Calculated properties

Sn4C2AsSe (Amm2, orthorhombic) was studied in DFT-PBEsol, where its lattice constant a equals 12.93 Å, its lattice constant b equals 3.627 Å, its lattice constant c equals 6.291 Å, its density equals 7.350 g/cm³, its mean distance to the nearest neighbour equals 2.545 Å and its mean distance from As to its 6 nearest neighbours equals 2.815 Å.
Within DFT-r2SCAN, Hf2CuGe (P2_1/m, monoclinic) is found to have a lattice constant a of 5.326 Å, a lattice constant b of 3.740 Å, a lattice constant c of 7.566 Å, a density of 11.61 g/cm³, a mean distance to the nearest neighbour of 2.573 Å and a β of the conventional cell of 110.6 °.
O incorporated on the N sublattice (O_N) (site 1 of 3) in ZrNb3CN3 (P3m1, trigonal) (substitution level 1/12) was studied in DFT-r2SCAN, where its lattice constant a equals 3.047 Å, its lattice constant c equals 11.07 Å, its mean distance from the doped site to its 6 nearest neighbours equals 2.285 Å and its change in volume per atom equals 0.227 %.
Within DFT-r2SCAN, InGa6P7 (P1, triclinic) is found to have a lattice constant a of 5.517 Å, a lattice constant b of 6.751 Å and a lattice constant c of 8.722 Å.
Ti3CoNi2 (Immm, orthorhombic) was studied in DFT-r2SCAN, where its lattice constant a equals 3.064 Å, its lattice constant b equals 3.889 Å, its lattice constant c equals 13.55 Å, its density equals 6.580 g/cm³, its mean distance to the nearest neighbour equals 2.466 Å and its mean distance from Co to its 11 nearest neighbours equals 2.660 Å.
Within DFT-r2SCAN, Ca2PtAl3 (P63/mmc) is found to have a lattice constant a of 5.593 Å and a lattice constant c of 8.742 Å.
Sc3Zn4Si2 (P-62m, hexagonal) was studied in DFT-r2SCAN, where its lattice constant a equals 6.461 Å, its lattice constant c equals 4.087 Å, its density equals 5.087 g/cm³, its mean distance to the nearest neighbour equals 2.605 Å and its mean distance from Si to its 9 nearest neighbours equals 2.700 Å.
Sn substituting for In (site 2 of 2) in InGaSb2 (C222) (1 in 9) was studied in DFT-r2SCAN, where its lattice constant a equals 3.171 Å, its lattice constant b equals 24.09 Å, its lattice constant c equals 8.057 Å, its mean distance from the doped site to its 6 nearest neighbours equals 3.082 Å and its change in volume per atom equals 0.200 %.
LiNbO3-type zinc metastannate was studied in DFT-PBEsol, where its lattice constant a equals 5.273 Å, its lattice constant c equals 13.99 Å, its density equals 6.862 g/cm³, its mean distance to the nearest neighbour equals 2.008 Å and its mean distance from Sn to its 6 nearest neighbours equals 2.076 Å. In the lab, ZnSnO3 (R3c) shows a = 5.262, c = 14.003 Å (powder).
Within DFT-r2SCAN, Zr6IrSe2 (P-62m) is found to have a lattice constant a of 7.561 Å, a lattice constant c of 3.644 Å, a density of 8.259 g/cm³, a mean distance to the nearest neighbour of 2.788 Å and a mean distance from Se to its 9 nearest neighbours of 2.897 Å.
In incorporated on the Bi sublattice (In_Bi) in Ba4ScBi3O12 (Im-3m, cubic) (substitution level 1/6) was studied in DFT-r2SCAN, where its lattice constant a equals 8.508 Å, its mean distance from the doped site to its 6 nearest neighbours equals 2.160 Å and its change in volume per atom equals -2.184 %.
I incorporated on the Te sublattice (I_Te) in coloradoite (mercury telluride) (I doping level: 6.25%) was studied in DFT-r2SCAN, where its lattice constant a equals 6.620 Å, its mean distance from the doped site to its 4 nearest neighbours equals 3.197 Å and its change in volume per atom equals 2.143 %.